First-principles data

BiY₂O₂ in I4/mmm, tetragonal | DFT (r2SCAN) | volume 20 Å³/atom
Mg(OH)F (magnesium hydroxide fluoride) in Pnma, orthorhombic | r2SCAN+rVV10 | volume 9 Å³/atom; vs experimental value: volume = 9.10 Å³/atom (diffraction)
AlBiTeO₆ in P312, trigonal | hybrid DFT (HSE06) | volume 12 Å³/atom
SnMg₂GeAs₄ in I-4, tetragonal | r2SCAN+rVV10 | volume 26 Å³/atom